Calculated properties

r2SCANh+SOC predicts that CaMgZn2Bi2N6 (space group P1) has a volume of 14.8 Å³/atom.
MS1 predicts that RbH (space group R3m) has a volume of 27.8 Å³/atom. In experiments on RbH (Fm-3m), the volume is 27.50 Å³/atom (diffraction).
r2SCAN meta-GGA predicts that Cd4HgS3Te2 (space group R3m) (+2.25% shear strain between [11-20] and [1-100]) has an energy relative to the unstrained cell of 0.746 meV/atom and a shear stress of 0.386 GPa.
DFT-LDA gives K2GaInO4 (space group P2/m) a mean electronic relative permittivity of 3.867 and a long-wavelength refractive index (mean over directions) of 1.966.
DFT (PBEsol) predicts that ZrPd2P2 (space group P-3m1) has a bulk modulus of 163 GPa.
RPA@r2SCAN predicts that spinel CdAl2O4 has a formation energy of -2.77 eV/atom. Measurements on CdAl2O4 (Fd-3m) find a formation enthalpy of -1917 kJ/mol (298 K, Kubaschewski's thermochemical tables).
rVV10 gives laitakarite (Bi4Se3) (space group R-3m) (-4.5% uniaxial strain along [1-100], other dimensions held) a lowest optical phonon at the zone centre (negative if imaginary) of 26.50 cm⁻¹.
HISS gives AuIn2SnBi (space group P3m1) a calculated band gap of 0.00 eV.
DFT (PBEsol) gives Ba2TiMnSe6 (space group P-3m1) (+2.25% biaxial strain in the (0001) plane) (remark: not the ground state; without LO-TO splitting) a highest zone-center phonon of 293 cm-1.
r2SCAN+SOC predicts that BaSrCuO2Se (space group I4/mmm) (+0.5% biaxial strain in the (001) plane) has a density of states within about 0.4 eV of the Fermi level of 0.318 states/eV per atom, an energy relative to the unstrained cell of 0.651 meV/atom and a mean in-plane stress, positive in tension of 0.991 GPa.
DFT (PBEsol) gives SrSO4 (space group I4_1/amd) (remark: without LO-TO splitting) a highest zone-center phonon of 1090 cm-1. When SrSO4 (Pnma) is measured, the highest zone-centre phonon is 1190 cm⁻¹ (295 K, Raman spectroscopy).
rVV10 predicts that alpha-HgS (+2.25% shear strain between [0001] and [1-100]) (remark: without LO-TO splitting) has a highest zone-center phonon of 314 cm-1. Experiment gives unstrained HgS (cinnabar, P3121) a highest zone-centre phonon of 347.6 cm⁻¹ (powder, Raman spectroscopy).
DFT (PBEsol) gives SrLaTi2O6 (space group I-42m) (remark: without LO-TO splitting) a highest zone-center phonon of 738 cm-1.
rVV10 predicts that 1T-HfSe2 has a highest zone-centre vibration of the computed cell of 206.2 cm⁻¹.
evGW0@r2SCAN gives Mn3V2O8 (space group P-1) a calculated band gap of 2.38 eV.
DFT (PBEsol) predicts that IrAu3 (space group I4/mmm) has a lowest optical phonon at the zone centre (negative if imaginary) of 102.6 cm⁻¹, a resistivity from phonons at 300 K (in the basal plane) of 14.48 μΩ cm, a resistivity from phonons at 300 K (along c) of 17.68 μΩ cm, an electron-phonon coupling constant λ of 0.245 and an electrons' mean free path at 300 K of 7.955 nm.
HSEsol predicts that Cu2ZnSnS4 (space group P-42m) (-3.6% biaxial strain in the (001) plane) has a volume of 18.9 Å³/atom. Measurements on unstrained Cu2ZnSnS4 (I-4) find a volume of 20.02 Å³/atom (293 K, diffraction).
r2SCAN meta-GGA gives ScPt2Ag (space group I4/mmm) a density of states within about 0.2 eV of the Fermi level of 0.328 states/eV per atom, a mean Fermi velocity of 6.563 10⁵ m/s, a Drude plasma energy (mean over directions) of 5.011 eV, a Drude plasma energy (in the basal plane) of 4.833 eV, a Drude plasma energy (along c) of 5.351 eV and a resistivity times mean free path, ρλ (mean over directions) of 14.29 10⁻¹⁶ Ω m².
DFT (PBEsol) gives CsRbO2Cl (space group Cm) (remark: doubtful: the average over energy may be far from the value at the Fermi level itself, and can even change the other way) a density of states within about 0.4 eV of the Fermi level of 1.062 states/eV per atom.
MACE-MPA-0 (machine-learned potential) predicts that Ti6In2ON (space group Fm-3m) has a formation energy of -1.06 eV/atom.
DFT (PBEsol) gives CsLiI2 (space group P4/nmm) (+3% uniaxial strain along [001], other dimensions held) (remark: without LO-TO splitting) a highest zone-center phonon of 313 cm-1.
HSE06 hybrid DFT predicts that MnHfF6 (space group Fm-3m) has a magnetic moment of 0.62 μB/atom.
HSE06 hybrid DFT gives MgTiZn2 (space group Fm-3m) a density of states within about 0.2 eV of the Fermi level of 0.392 states/eV per atom, a mean Fermi velocity of 4.691 10⁵ m/s, a shear modulus (Hill average) of 49.58 GPa, a Young's modulus (Hill average) of 124.7 GPa, an elastic constant C11 of 123.5 GPa and an elastic constant C12 of 66.99 GPa.
r2SCAN meta-GGA gives Ti2TaRh3 (space group P4/mmm) a density of 10.80 g/cm³, a mean distance to the nearest neighbour of 2.680 Å, a lattice constant a of 2.912 Å, a lattice constant c of 10.61 Å and a mean distance from the Ta site to its 12 nearest neighbours of 2.853 Å.